With BLYP, we obtain for ordered RbBr0.5I0.5 [P4/mmm] a calculated direct band gap of 3.857 eV.
Calculations on ordered In0.75Ga0.25P [P-43m] with DFT (PBE) yield a calculated direct band gap of 0.619 eV. Experiment gives In0.75Ga0.25P (P63mc) a band gap of 1.6 eV (nanostructure, 10 K, photoluminescence assigned to band-to-band emission).
Calculations on Mg3Zn2Cd3S8 [Pm] with DFT (PBEsol) yield a calculated direct band gap of 1.790 eV.
With DFT (PBEsol), we obtain for aluminum arsenate (AlAsO4) [P3121] (+4.5% (0001) biaxial strain, out-of-plane dimension fixed) a calculated direct band gap of 3.891 eV.
With GW (G₀W₀@PBE), we obtain for ordered Mg0.75Zn0.25O [Pmmm] (uniaxially strained by -3% along [100]) a calculated direct band gap of 5.738 eV.
With DFT (PBEsol), we obtain for SnSi5 [P3m1] (remark: doubtful: the gap is so narrow that the bands may be crossed or inverted) a calculated direct band gap of 0.358 eV.
Calculations on AlB5N6 [P3m1] (+2% uniaxial strain along [1-100]) with r²SCAN+D3(BJ) yield a calculated direct band gap of 5.227 eV.
Calculations on 3C-SiC [F-43m] with RPBE yield a calculated direct band gap of 4.606 eV. Measurements on SiC (F-43m) find a smallest direct gap of 5.8 eV (3C, X5v-X1c critical point transition, assigned with band calculation, reflectivity).
With HSE06@PBE, we obtain for wurtzite AlN [P63mc] (+0.5% biaxial strain in the (0001) plane) a calculated direct band gap of 5.429 eV. In experiments on unstrained AlN (wurtzite, P63mc), the band gap is 6.2 eV (298 K).
With hybrid DFT (HSE06), we obtain for Pb2HfSnO6 [P4/mmm] a calculated direct band gap of 3.599 eV.
Calculations on Li3PTe4 [I-42m] with HSE06@PBE yield a calculated direct band gap of 1.762 eV.
Calculations on hafnium germanate (HfGeO4) [Cmmm] (+3% (001) biaxial strain, out-of-plane dimension fixed) with DFT (PBE) yield a calculated direct band gap of 1.587 eV.